crystal  space group  system  observed  theory  remark  result
ZrTaAg  P4/nmm, tetragonal  -  -  r2SCAN  -  resistivity from phonons at 300 K (in the basal plane) 27.66 μΩ cm; resistivity from phonons at 300 K (along c) 40.71 μΩ cm; electron-phonon coupling constant λ 0.636; electrons' mean free path at 300 K 3.933 nm
ScInZr$_{2}$B$_{4}$  Cmmm, orthorhombic  -  -  PBEsol  -  density of states within about 0.2 eV of the Fermi level 0.664 states/eV per atom
Al4PAs3  Pmm2  -  -  r2SCAN  -  volume 22.2 Å³ per atom
SrTiO3  P21/m  -  SrTiO3 (perovskite, Pm-3m): density = 5.12 g/cm³ (from unit-cell volume)  r2SCAN  -  lattice constant a 5.807 Å; lattice constant b 3.861 Å; lattice constant c 7.841 Å; density 3.728 g/cm³; mean distance to the nearest neighbour 1.951 Å; β of the conventional cell 111.6 °
ordered Sr$_{0.5}$Ca$_{0.5}$Sb$_{2}$  P$\bar{1}$, triclinic  (001) in-plane biaxial strain of +0.5%  -  HISS  -  volume 31.2 Å³ per atom
MgHfAu$_{2}$Si$_{2}$  P$\bar{6}$m2, hexagonal  -  -  PBEsol  -  formation energy -0.54 eV per atom
Cd$_{3}$PBrI$_{2}$  Pm, monoclinic  -  -  HISS+SOC  -  calculated band gap 2.51 eV
Ti$_{2}$NbMoN$_{2}$  P4mm, tetragonal  -  -  HSEsol  -  calculated band gap 0.00 eV
AgCuMgSnTe$_{4}$  I$\bar{4}$, tetragonal  -  -  MACE-MPA-0 (machine-learned potential)  -  bulk modulus 38 GPa
BiSeO  I4/mmm, tetragonal  P = 6 GPa  -  PBEsol  -  volume 18.9 Å³ per atom
Fr$_{2}$MgH$_{4}$  I4/mmm, tetragonal  -  -  SOGGA  -  volume 19.1 Å³ per atom
ordered BeSiP$_{1.5}$As$_{0.5}$  C2, monoclinic  -  -  N12  -  hole mass (harmonic mean over directions) 0.287 m_e; shear modulus (Hill average) 75.23 GPa; Young's modulus (Hill average) 182.2 GPa; Poisson's ratio (Hill average) 0.211; longitudinal speed of sound in a polycrystal 8.211 km/s
ZnCdAt4  P2221  2 + 2 superlattice  -  mTASK  -  hole mass (harmonic mean over directions) 0.744 m_e
ordered SnCdS$_{0.5}$Se$_{1.5}$  R3m, rhombohedral  -  -  HSE06  -  formation energy -0.50 eV per atom
Zn2TiO4  P-3m1  -  Zn2TiO4 (P4322): volume = 10.81 Å³/atom (diffraction)  CAM-B3LYP  -  volume 11.5 Å³ per atom
InMnGaF$_{6}$  P312, trigonal  (0001) in-plane biaxial strain of +1.5%  -  r2SCAN  -  volume 16.6 Å³ per atom
Ta$_{3}$Te  Pm$\bar{3}$n, cubic  -  -  PET-OMAD-S (machine-learned potential)  -  volume 18.0 Å³ per atom
rock-salt GaN  -  (111) in-plane biaxial strain of -1%  -  r2SCAN  -  lowest optical phonon at the zone centre (negative if imaginary) 273.1 cm⁻¹
Ba$_{2}$In$_{2}$AgAuSe$_{2}$Te$_{4}$  Amm2, orthorhombic  -  -  PBEsol  -  density 7.214 g/cm³; mean distance to the nearest neighbour 2.839 Å; lattice constant a 11.53 Å; lattice constant b 4.416 Å; lattice constant c 13.36 Å; mean distance from the In site to its 10 nearest neighbours 3.272 Å
ordered MgSiP$_{1.5}$As$_{0.5}$  C2, monoclinic  -  -  GW (G0W0 from LDA)  -  calculated smallest direct gap 1.867 eV
ScAg2GaS4  I-4  -  -  LDA  -  calculated band gap 1.64 eV
BaZnO$_{2}$  P3$_{1}$21, trigonal  -2.4% uniaxial deformation along [0001]  -  r2SCAN  without LO-TO splitting  highest zone-center phonon 630 cm⁻¹
PbSnSTe  C2/m, monoclinic  -  -  r2SCAN  doubtful: the gap is so narrow that the bands may be inverted  electron effective mass 0.12 electron masses
MnSi$_{2}$  Fm$\bar{3}$m, cubic  -  -  r2SCAN  -  magnetic moment 0.71 μB per atom